- Na3As-type Na<sub>3</sub>Sb, ε<sub>biax</sub> = +1.6% in the (0001) plane, all other strains zero: RPBE calculated band gap 0.3 eV; vs expt.: Na3Sb (hexagonal, Na3As type, P63/mmc): band gap 1.1 eV (n-type)
- B3AlN2As2 (space group P3m1): GFN1-xTB (tight binding) (remark: without LO-TO splitting) top optical phonon 855 cm-1
- ordered NaBr<sub>0.75</sub>Cl<sub>0.25</sub> (space group Pm-3m, no. 221), at 1 GPa: BLYP mean electron mass 0.35 m_e
- CdZnTe2 (space group P3m1): WC hole mass (harmonic mean over directions) 0.146 m_e
- CaHCl, two-dimensional structure: r2SCAN+D3(BJ)-ATM+SOC mean electron mass 0.62 m_e
- Ga<sub>2</sub>AlSb<sub>3</sub> (space group I-4m2, no. 119): PET-OMAD-S (machine-learned potential) volume 29 Å³/atom
- Ga4Al2Sb2PN3 (space group Pm), +1.6% uniaxial strain along [001]: LDA density of states within about 0.4 eV of the Fermi level 0.222 states/eV per atom
- SnSi<sub>5</sub>Ge<sub>6</sub> (space group Cm, no. 8): PBE calculated band gap 0.3 eV
- CuAlTe2 (space group P3m1), -3% biaxial strain in the (0001) plane: PBEsol volume 26 Å³/atom
- Cs<sub>2</sub>O, two-dimensional structure: LDA ionization energy 2.1 eV
- MgS (space group P6<sub>3</sub>mc, no. 186), ε<sub>biax</sub> = -0.75% in the (11-20) plane: PBEsol strain normal to the (11-20) plane 0.836 %
- wurtzite AlN (space group P6<sub>3</sub>mc, no. 186), ε<sub>biax</sub> = +3% in the (0001) plane: r2SCAN+D4 (remark: without LO-TO splitting) top optical phonon 725 cm-1; vs expt.: AlN (F-43m): highest zone-centre phonon 646 cm⁻¹ (film, infrared spectroscopic ellipsometry)